Formula	Space group	System	Theory	Remark	Result	lab value
Sr2Cu2ZnO2Se2	I4/mmm	-	DFT-PBEsol	-	energy of formation -1.47 eV per atom	-
Na2LiInBr2Cl4	P1	-0.8% uniaxial strain along [100]	DFT-PBEsol	-	energy relative to the unstrained cell 0.154 meV/atom; uniaxial stress, positive in tension -0.234 GPa	-
RuNiZnCa2	Cm	-	hybrid DFT (HSE06)	-	density of states within about 0.4 eV of the Fermi level 0.325 states/eV per atom; spin polarisation near the Fermi level 4.77 %; largest spin moment on one atom 0.876 μB; energy of mixing from Ca2ZnNi2 and Ca2ZnRu2 in the Immm structure 23.06 meV/atom	-
MgZrCo	Cmcm	at 9 GPa	DFT (r2SCAN)	-	lowest optical phonon at the zone centre (negative if imaginary) 102.2 cm⁻¹	-
SnGeO4	I-4m2	-1% biaxial strain in the (001) plane	PET-OMAD-S (machine-learned potential)	-	energy relative to the unstrained cell 1.844 meV/atom; mean in-plane stress, positive in tension -2.450 GPa	-
AgAu4Ni	P4/mmm	-	EAM (force field)	without LO-TO splitting	top optical phonon 192 cm⁻¹	-
Ga3Sr2Ba	P-1	-	PET-OMAD-S (machine-learned potential)	-	volume 34.9 Å³ per atom	-
B2Cl3I3	Pm	pressurized to 3 GPa	DFT (LDA)	-	volume 25.1 Å³ per atom	-
cubic MoBaO3	-	+2.4% (001) biaxial strain	LDA (VWN)	-	density of states within about 0.2 eV of the Fermi level 0.404 states/eV per atom	-
Ti2ZrHf3N6	P4/mmm	-	r2SCAN+SOC	-	density of states within about 0.4 eV of the Fermi level 0.373 states/eV per atom	-
WNb2O8	Cm	-	DFT-PBEsol	-	energy of formation -2.52 eV per atom	-
Ba4FeCoO6	C2/m	-	DFT (LDA)	-	largest spin moment on one atom 2.772 μB	-
Tl2VF4	I4/mmm	-	DFT-PBEsol	-	net moment 0.40 μB per atom	-
InBiO3	Pmc2_1	-	DFT (r2SCAN)	-	volume 15.4 Å³ per atom	InBiO3 (Pna21): volume 13.99 Å³/atom (diffraction)
InPtZrLi	F-43m	-	DFT-PBEsol	-	lowest optical phonon at the zone centre (negative if imaginary) 148.2 cm⁻¹; mean electronic relative permittivity 18.05; long-wavelength refractive index (mean over directions) 4.248; birefringence (extraordinary less ordinary index) 0.000	-
Ce3LiNa2S6	C2/m	-	PET-OMat-S (machine-learned potential)	-	volume 24.2 Å³ per atom	-
Mo2WNb2	I4/mmm	-	DFT-PBEsol	-	resistivity at 300 K 5.0 μΩ cm	-
GaNaGeSeS3	P1	-	DFT-PBEsol	-	static permittivity 8.5	-
HgCaO2	P6_3/mmc	-	DFT (r2SCAN)	-	volume 17.5 Å³ per atom	-
Ru3W5	Pm	-	DFT-PBEsol	-	elastic Debye temperature 337.5 K	-
BiMgCaBr	R-3m	-	HSE06+D3	-	calculated band gap 1.96 eV	-
SnLa3O	Pm-3m	-	DFT (r2SCAN)	-	lowest optical phonon at the zone centre (negative if imaginary) 95.56 cm⁻¹	-
Al4Pt2Ru	R-3m	under uniaxial strain of -2% in the [0001] direction	DFT-PBEsol	-	volume 14.9 Å³ per atom	-
Ga3InN4	Pm	-	DFT (r2SCAN)	-	calculated band gap 1.36 eV	In0.25Ga0.75N (alloy, wurtzite, P63mc): band gap 2.71 eV (film, spectroscopic ellipsometry)
Na2AcLuS4	P2/m	-	rMS-RPBEl	-	volume 25.5 Å³ per atom	-
WV4	R-3m	-	hybrid DFT (HSE06)	-	energy of formation -0.03 eV per atom	-
KAg2PTe4	I-42m	-	DFT (r2SCAN)	without LO-TO splitting	top optical phonon 332 cm⁻¹	-
Ni3MgS4	P-43m	shear strain of +4.5% between the [001] and [110] directions	hybrid DFT (HSE06)	-	density of states within about 0.2 eV of the Fermi level 0.543 states/eV per atom; energy relative to the unstrained cell 1.122 meV/atom; shear stress 0.584 GPa	-
cooperite (PtS)	-	-0.8% (110) biaxial strain	hybrid DFT (HSE06)	without LO-TO splitting	top optical phonon 487 cm⁻¹	-
PtTeBr2	P2_1/m	-	r2SCAN+rVV10	-	volume 28.6 Å³ per atom	-
PtTaS3Se	P3m1	-	HSE06+D3(BJ)	doubtful: the cell is unstable against strain in DFT	elastic constant C44 10.34 GPa; Poisson's ratio (Hill average) 0.322	-
MoCu	Amm2	-	DFT (r2SCAN)	-	density of states within about 0.2 eV of the Fermi level 0.583 states/eV per atom	-